Simulation summary

| formula | space group | case | theory | remark | ionisation energy [eV] | experimental value |
|---|---|---|---|---|---|---|
| LiVF6 | C2/m | (010) surface, 10.8 Å film | HISS | - | 12.08 | - |
| CaMg5P4 | P-3m1 | (11-20) surface, 6.3 Å film | HSE12s | - | 4.93 | - |
| Cu₂CdGeS₃Se | Cm, #8 | (010)-oriented surface, 7.8 Å film | DFT (PBEsol) | - | 5.61 | - |
| CsRb₄Br₅ | Immm, #71 | (010)-oriented surface, 10.4 Å film | DFT-LDA | - | 5.96 | - |
| Rb₂CuAuCl₆ | I4/mmm, #139 | (100)-oriented surface, 10.5 Å film | r²SCAN+D3(BJ) | - | 6.03 | - |
| lanthanum orthovanadate | I4₁/a, #88 | (001)-oriented surface, 11.9 Å film | HISS | - | 8.48 | - |
| K2SCl4Br2 | I4/m | (101) surface, 22.7 Å film | DFT-LDA | - | 6.45 | - |
| tungstenite (tungsten(IV) sulfide) | P6₃/mmc, #194 | 2D sheet, 2 layers | r²SCAN+rVV10 | - | 5.50 | WS2 (R3m): ionisation energy = 5.74 eV (film, 1 layer) |
| BaSrSeTe | R3m | (11-20) surface, 7.0 Å film | DFT (PBEsol) | - | 3.75 | - |
| chromium antimony trisulfide | Pnma, #62 | (001)-oriented surface, 12.5 Å film | r²SCAN+rVV10 | - | 5.44 | - |
| Ga6Te2Se3S | Cm | sheet, 1 layer | PBEsol+D3(BJ) | doubtful | 5.40 | - |
| 2H delafossite silver aluminium oxide | - | (101̄0)-oriented surface, 12.5 Å film | r2SCAN meta-GGA | - | 5.36 | - |